First-principles data

Y2Sc4InGaN8 [Pm] | PBEsol | density 5.699 g/cm³ | mean distance to the nearest neighbour 2.247 Å | lattice constant a 5.631 Å | lattice constant b 3.250 Å | lattice constant c 10.58 Å | β of the conventional cell 100.2 °
RuNiGeSi [P21] | PET-OMat-S (machine-learned potential) | bulk modulus 177 GPa
rock-salt BaO, neutral barium vacancy, supercell size: 32 atoms | PBE+D3(BJ) | net spin moment of the cell 2 μB | largest spin moment on one atom 0.260 μB
corundum-type Ti2O3 [R-3c] | PBEsol | volume 10.2 Å³/atom; vs experiment: volume = 10.44 Å³/atom (diffraction)
Na2MnCl4 [Pbam] | PBEsol | largest spin moment on one atom 4.304 μB
CsLi2Cl3 [Cmcm], Cd substituting for Li, 1 in 8 | mBJ | calculated widest gap near the Fermi level 3.591 eV | calculated gap between filled and empty levels 2.056 eV
Co2Cu2Al [I4/mmm] | EAM (force field) | bulk modulus 94 GPa
α-GeS, sheet, 2 layers thick | PBE (remark: doubtful) | mean electron effective mass 0.39 m_e
Cu2InAlSe4 [I-4] | PBEsol | calculated widest gap near the Fermi level 0.276 eV | calculated gap between filled and empty levels 0.276 eV
AlGa2BNP3 [Pm] | PBEsol | volume 15.5 Å³/atom
La2Ti2SiO9 [C2/m], neutral oxygen vacancy (site 7 of 7), supercell size: 28 atoms | PBEsol (remark: doubtful) | net spin moment of the cell 0.499 μB | largest spin moment on one atom 0.081 μB
TaS2 [R-3m], sheet, 2 layers thick | vdW-DF2 | cleavage energy 0.32 J/m2